Calculated properties

Within GGA-PBEsol, alpha-PbO2-type TiO₂ (+1% isotropic strain within the (010) plane) is found to have a calculated Eg of 2.5 eV. Measurements on TiO2 (Pbcn) find an optical gap of 3.18 eV (nanostructure, roughly, taken as an indirect gap, at an unstated temperature, by EELS and diffuse reflectance, on a nanocrystalline powder).
PbAl₂ZrO₆ in R32 was studied in DFT-LDA, where its average volume per atom equals 10 Å3/atom.